First-principles data

Calculations on a two-dimensional crystal of ZrS2 (+1.5% uniaxial strain along the shortest lattice vector, other dimensions fixed) with GFN1-xTB (tight binding) (remark: without LO-TO splitting) yield a highest optical phonon frequency at Γ of 277 1/cm.
With DFT (PBEsol), we obtain for ZrTa2C3 (P-3m1, No. 164) (under uniaxial strain of +0.8% in the [0001] direction) (remark: without LO-TO splitting) a highest optical phonon frequency at Γ of 658 1/cm.
Calculations on ordered Mg0.5Hg0.5Al2O4 (F-43m, No. 216) with DFT (PBEsol) (remark: without LO-TO splitting) yield a highest optical phonon frequency at Γ of 811 1/cm.
Calculations on Ta3Zr2CrN6 (P3m1, No. 156) with PET-OMat-S (machine-learned potential) (remark: without LO-TO splitting) yield a highest optical phonon frequency at Γ of 612 1/cm.
Calculations on Sc2InAlN4 (P3m1) with DFT (PBEsol) (remark: without LO-TO splitting) yield a highest optical phonon frequency at Γ of 719 1/cm.
Calculations on Cu2InAlO4 (P-3m1) with DFT (PBE) (remark: without LO-TO splitting) yield a highest optical phonon frequency at Γ of 718 1/cm.
In experiments on GaP (F-43m), the highest zone-centre phonon is 366 cm⁻¹ (300 K, infrared reflectivity). With GFN1-xTB (tight binding), we obtain for zinc-blende GaP (remark: without LO-TO splitting) a highest optical phonon frequency at Γ of 300 1/cm.
With DFT-LDA, we obtain for CsCl-type RuSi (remark: without LO-TO splitting) a highest optical phonon frequency at Γ of 238 1/cm.
With PET-OMat-S (machine-learned potential), we obtain for Sc5GaN6 (C2/m) (remark: without LO-TO splitting) a highest optical phonon frequency at Γ of 649 1/cm.
Calculations on In2GaAlO6 (R3) with SevenNet-0+D3(BJ) (machine-learned potential) (remark: without LO-TO splitting) yield a highest optical phonon frequency at Γ of 636 1/cm.
Calculations on Li2SbVO6 (R-3, No. 148) with DFT (PBEsol) (remark: without LO-TO splitting) yield a highest optical phonon frequency at Γ of 797 1/cm.
With SevenNet-0 (machine-learned potential), we obtain for CoPt2RuSi4 (Pm, No. 6) (remark: without LO-TO splitting) a highest optical phonon frequency at Γ of 344 1/cm.
Calculations on HfWN2 (P-6, No. 174) with SevenNet-l3i5 (machine-learned potential) (remark: without LO-TO splitting) yield a highest optical phonon frequency at Γ of 671 1/cm.
With PET-OMat-S (machine-learned potential), we obtain for Au2Cu2BiSb (I4mm, No. 107) (remark: without LO-TO splitting) a highest optical phonon frequency at Γ of 164 1/cm.
Calculations on ZnGa2S2Se2 (Cmm2, No. 35) with SevenNet-0+D3(BJ) (machine-learned potential) (remark: without LO-TO splitting) yield a highest optical phonon frequency at Γ of 302 1/cm.
Calculations on a two-dimensional crystal of MoS2 (uniaxial strain ε_xx = -0.5%, x ∥ shortest lattice vector) with non-SCC DFTB+LJ (tight binding) (remark: without LO-TO splitting) yield a highest optical phonon frequency at Γ of 728 1/cm.